Simulation summary

| formula | space group | system | theory | remark | result | experiment |
|---|---|---|---|---|---|---|
| SnSi4Ge5 | I-4 | -0.5% [001] uniaxial strain | DFT (PBEsol) | doubtful | average electron effective mass 0.26 m₀ | - |
| Cr2CN | R-3m | ↑↓↑↓ spin stacking of (0001) planes | DFT (PBEsol) | doubtful | DOS within ~0.4 eV of EF 0.884 states/eV per atom | - |
| magnesium iodide (MgI2) | - | freestanding sheet, +1.6% in-plane uniaxial strain perpendicular to the shortest lattice vector, other dimensions fixed | PBE+D3(BJ) | - | EA 2.76 eV | - |
| Nb2WMoSe8 | Pmm2 | biaxial ε∥ = +1%, (010) plane | DFT (LDA) | - | DOS within ~0.4 eV of EF 0.548 states/eV per atom | - |
| Ca3AsCl3 | Pm-3m | - | DFT (PBEsol) | - | calculated E_gap 1.67 eV | - |
| HgZnSe2 | P3m1 | -1% uniaxial strain along [0001] | MS2 | - | calculated E_gap 0.16 eV | - |
| WS2 | P63/mmc | - | PET-MAD-S 1.6+D3(BJ) (machine-learned potential) | - | atomic volume 18.0 Å³/atom | volume = 17.68 Å³/atom (diffraction) |
| YAl3In2N6 | P3m1 | - | DFT (r2SCAN) | - | calculated E_gap 1.57 eV | - |
| CaPbPt6O8 | Pm-3 | - | MACE-MPA-0 (machine-learned potential) | - | atomic volume 12.7 Å³/atom | - |
| In3Ga3S2Se4 | Cm | - | PBE+D3(BJ) | - | length of lattice vector a 16.31 Å; b lattice parameter 3.839 Å; lattice constant c 11.96 Å; mass density 5.018 g/cm3; nearest-neighbor distance averaged over all atoms 2.507 Å; conventional unit-cell parameter β 124.4 ° | - |
| SrTiO3 | P4mm | - | GW (G0W0@PBE) | - | calculated min. direct gap 3.758 eV | SrTiO3 (cubic perovskite): smallest direct gap = 3.75 eV (298 K, Gamma-Gamma) |
| Co2NiPtGe2Si2 | P4mm | - | DFT (PBEsol) | - | mass density 9.408 g/cm3; nearest-neighbor distance averaged over all atoms 2.366 Å | - |
| Zn2SSe | P-4m2 | - | PBE0@PBE | - | calculated E_gap 3.26 eV | - |
| Fe2Ni5 | R-3m | biaxial ε∥ = +1.5%, (11-20) plane | MACE-MPA-0 (machine-learned potential) | - | strain energy Es 5.774 meV atom⁻¹; average in-plane normal stress (+ tensile, − compressive) 5.385 GPa | - |
| rock-salt scandium bismuthide | - | - | DFT (PBE) | - | DOS within ~0.2 eV of EF 0.199 states/eV per atom; ⟨vF⟩ 6.060 10⁵ m/s; shear modulus (VRH average) 31.05 GPa; Young's modulus (Voigt–Reuss–Hill average) 79.20 GPa; elastic stiffness constant C11 132.4 GPa; elastic stiffness constant C12 21.99 GPa | - |
| TlGaPAs | Pmm2 | +2% [001] uniaxial strain | PET-MAD-S 1.6 (machine-learned potential) | without LO-TO splitting | highest optical phonon frequency at Γ 306 cm^-1 | - |